formula	space group	system	functional	remark	result	measured
CaZn2Sb2	P-3m1	-1.5% biaxial strain in the (0001) plane	DFT-LDA	-	strain normal to the (0001) plane 1.185 %	-
alpha-Sr3P2O8	-	-	WC	-	electron effective mass 0.44 m_e	-
yttrium monotelluride	P-6m2	+1.5% biaxial strain in the (0001) plane	GGA-PBE	without LO-TO splitting	highest zone-center phonon 167 cm-1	-
Y2Sc5InN8	C222	-	GGA-PBEsol	-	hole mass (harmonic mean over directions) 0.365 m_e	-
MgHgSeTe	P3m1	-	PET-MAD-S 1.6 (machine-learned potential)	-	volume 31.5 Å³/atom	-
tungsten digermanide	I4/mmm	-	LDA (VWN)	-	density of states within about 0.2 eV of the Fermi level 0.288 states/eV per atom; mean Fermi velocity 4.694 10⁵ m/s	-
GeBiSbTe4	I-4m2	-	PET-OMat-S (machine-learned potential)	without LO-TO splitting	highest zone-center phonon 108 cm-1	-
NaI	Fm-3m	+0.5% biaxial strain in the (111) plane	TPSS	-	volume 34.6 Å³/atom	unstrained NaI (Fm-3m): volume 33.90 Å³/atom (diffraction)
Cu4PbP10	R3m	-	r²SCAN	-	calculated smallest direct gap 1.065 eV	-
CoNi3Al4	P4/mmm	at 1.5 GPa	GGA-PBEsol	-	lattice constant a 2.838 Å; lattice constant c 11.43 Å; density 6.183 g/cm³; mean distance to the nearest neighbour 2.460 Å; shortest distance from Al to its first shell of neighbours 2.450 Å; longest distance from Al to its first shell of neighbours 2.475 Å	-
Ge2PBr	-	ultrathin sheet, +2% biaxial strain in its plane	GGA-PBEsol	-	mean distance to the nearest neighbour 2.482 Å; height between the outermost atoms 8.370 Å; shortest distance from Br to its first shell of neighbours 2.664 Å; longest distance from Br to its first shell of neighbours 2.664 Å	-
Rb2CrW3O12	C2/m	-	PBE+U	-	volume 15.3 Å³/atom	-
LiNb2O5	Pmmn	-	HSEsol	-	calculated band gap 0.00 eV	-
osbornite (titanium nitride)	-	+3% biaxial strain in the (001) plane	DFT-LDA	-	lowest optical phonon at the zone centre (negative if imaginary) 456.6 cm⁻¹	-
SnSi5C2Ge4	Cm	-	r²SCAN	-	formation energy 0.22 eV/atom	-
nickel(II) hexafluoroantimonate	P-1	-	DFT-LDA	-	volume 11.9 Å³/atom	-